| Crystal | Space group | System | Theory | Result | lab value |
|---|---|---|---|---|---|
| Cr2CN | R-3m | without spin polarization | PBEsol | lattice parameter a 2.839 Å; unit-cell parameter c 13.99 Å; mass density 6.636 g/cm^3; mean nearest-neighbour distance 2.002 Å | - |
| Zn2SrGe2 | I4/mmm | - | r²SCAN | lattice parameter a 4.386 Å; unit-cell parameter c 10.54 Å; mass density 5.960 g/cm^3; mean nearest-neighbour distance 2.719 Å | a = 4.37, c = 10.61 Å |
| Al4Ni3 | C2/m | -1% uniaxial deformation along [010] | PBEsol | lattice parameter a 11.32 Å; b lattice parameter 3.803 Å; unit-cell parameter c 4.770 Å; mass density 4.819 g/cm^3; mean nearest-neighbour distance 2.389 Å; smallest first-neighbour distance of nickel 2.377 Å | - |
| MoCrN2 | Pmm2 | (001)-plane biaxial strain: -1.5% | PBEsol | lattice parameter a 2.665 Å; b lattice parameter 2.723 Å; unit-cell parameter c 4.804 Å; mass density 8.381 g/cm^3; mean nearest-neighbour distance 2.057 Å; smallest first-neighbour distance of nitrogen 2.038 Å | - |